Computed values

formula; space group; case; expt.; method; remark; result
ScBiAs₂Se₄Te₂; #8; -; -; r²SCAN+D3(BJ); -; electron effective mass 0.22 m_e
LiRuF6; P312; -; -; DFT (PBEsol); -; total magnetic moment per atom 0.38 Bohr magnetons per atom
Ga₃BP₄; #25; -; -; DFT (PBEsol); -; "hole conductivity effective mass (directional harmonic mean) 0.234 m_e; arithmetic mean of the Voigt and Reuss shear moduli 64.96 GPa; VRH Young's modulus 159.6 GPa; Poisson's ratio (Hill) 0.228; HV (empirical estimate) 9.809 GPa"
Cr₂In; #139; -; -; GAM; without LO-TO splitting; highest phonon wavenumber at q = 0 (without LO–TO splitting) 354 1/cm
MnCu₈; #139; at the lattice parameters of MnPt₈; -; PBEsol+DMFT; -; "highest long-lived on-site d-electron moment in the paramagnetic (PM) phase 3.905 μB; max. d-shell μ_inst 3.975 μB"
Cs2SnCl2I2; I4/mmm; -; -; DFT (PBEsol); -; volume per atom 41.2 A^3/atom
AlIn2BNP3; Cm; -; -; MACE-MPA-0 (machine-learned potential); -; "isotropic aggregate VS 2.430 km s⁻¹; Debye temperature ΘD from the average sound velocity 307.1 K"
Li2SrS2; P-3m1; on the lattice of Li2SrSe2; -; GW (G₀W₀@r²SCAN); -; calculated smallest valence-to-conduction band gap at the same k-point 5.097 eV
PtSeTe; #156; -; -; HSE06 hybrid DFT; -; calculated E_gap 0.00 eV
MgBe2ZnS4; P-42m; +2% biaxial strain in the (001) plane, other dimensions held; -; r2SCAN meta-GGA; -; "strain energy 7.391 meV atom⁻¹; ⟨σ∥⟩ (tension positive) 3.230 GPa"
ZrSn₃S₆Se₂; #166; -; -; r2SCAN meta-GGA; doubtful; "average κL at 300 K 2.025 W/(m K); 300 K lattice thermal conductivity (LTC) transverse to the c axis 1.876 W/(m K); c-axis component of the lattice thermal conductivity tensor at 300 K 2.323 W/(m K); orientation-averaged phonon thermal conductivity at 300 K for isotopically pure material 2.039 W/(m K)"
Mn2CoIn; F-43m; -; -; mBEEF; not the ground state; volume per atom 14.7 A^3/atom
ordered Cd₀.₂₅Zn₀.₇₅Se; #115; -; -; Stillinger-Weber (force field); -; minimum optical phonon frequency ω_min at the Γ point (imaginary modes negative) 63.19 1/cm
Ba₂SrMgS₄; #65; -; -; DFT (PBEsol); -; volume per atom 27.5 A^3/atom
K3ClI2; P-3m1; -; -; DFT (PBEsol); -; electron effective mass 0.36 m_e
SrAgO₂; #123; +1.6% uniaxial deformation along [001]; -; SevenNet-l3i5 (machine-learned potential); -; "strain energy 1.444 meV atom⁻¹; uniaxial stress (tension positive) 1.846 GPa"
PbMg2H6; P4/mmm; -; -; AFQMC; -; cohesive energy per atom 2.225 eV/atom
ordered InP₀.₆As₀.₄; #5; -; InP0.6As0.4 (alloy, F-43m): band gap = 0.93 eV (film, 4 K, photoluminescence); HISS; -; calculated smallest valence-to-conduction band gap at the same k-point 1.433 eV
Au₂Ag₈InSn; #8; -; -; HSE06 hybrid DFT; -; volume per atom 18.5 A^3/atom
MgYAu₂Cd₂; #164; +1% (0001) biaxial strain; -; HSE12; -; calculated E_gap 0.00 eV
CrRh₄; #87; -; -; PBEsol+DMFT; -; "highest long-lived on-site d-electron moment in the paramagnetic (PM) phase 1.860 μB; max. d-shell μ_inst 2.768 μB; mass enhancement m*/m 2.129"
ordered Ga₀.₅Al₀.₅P₀.₅Sb₀.₅; #25; -; -; DFT (PBEsol); -; "arithmetic mean of the Voigt and Reuss shear moduli 37.14 GPa; VRH Young's modulus 93.83 GPa; Poisson's ratio (Hill) 0.263; HV (empirical estimate) 5.608 GPa; speed of sound (longitudinal, polycrystalline) 5.211 km s⁻¹"
TiW₅; #164; -; -; r2SCAN meta-GGA; -; "electronic DOS in a window of about ±0.2 eV centered on the Fermi energy 0.501 states/eV per atom; Drude plasma energy ħω_p averaged over directions 6.171 eV; ab-plane unscreened plasma frequency 6.320 eV; c-axis Drude plasma frequency 5.861 eV; direction-averaged ρλ 10.01 10⁻¹⁶ Ω m²; basal-plane ρλ 9.727 10⁻¹⁶ Ω m²"
NaDyS₂; #166; (112̄0) plane strained biaxially by +2%, remaining dimensions unchanged; -; MACE-MPA-0 (machine-learned potential); without LO-TO splitting; highest phonon wavenumber at q = 0 (without LO–TO splitting) 256 1/cm